Calculated properties

Within DFT-LDA, Ag3SI (R3) is found to have a mean atomic volume of 21.3 Å³ per atom. In experiments on Ag3SI (R3), the volume is 23.06 Å³/atom (diffraction).
β-Si3N4 (P63/m) (started as P63/m) was studied in DFT (PBEsol), where its mean atomic volume equals 10.5 Å³ per atom. Experiment gives it a volume of 10.40 Å³/atom (295 K, diffraction).
Al5Ir (#167) was studied in revPBE, where its mean atomic volume equals 15.5 Å³ per atom.
cubic PbCsBr3 (#221) was studied in DFT (PBEsol), where its mean atomic volume equals 40.4 Å³ per atom. Experimentally, it has a volume of 40.45 Å³/atom (diffraction).
rock-salt NaI (+0.8% isotropic strain within the (110) plane) was studied in DFT (PBEsol), where its mean atomic volume equals 33.0 Å³ per atom. Measurements on unstrained NaI (Fm-3m) find a volume of 33.90 Å³/atom (diffraction).
Within DFT (PBEsol), gray tin (Sn) is found to have a mean atomic volume of 35.1 Å³ per atom. Experimentally, it has a volume of 34.19 Å³/atom (diffraction).
Within DFT-LDA, TaTiHfN3 (#164) (P-3m1 site ordering, fraction of unlike pairs = 0%) is found to have a mean atomic volume of 10.2 Å³ per atom.
Within DFT (PBEsol), ZrZnCu2S4 (#121) is found to have a mean atomic volume of 19.4 Å³ per atom.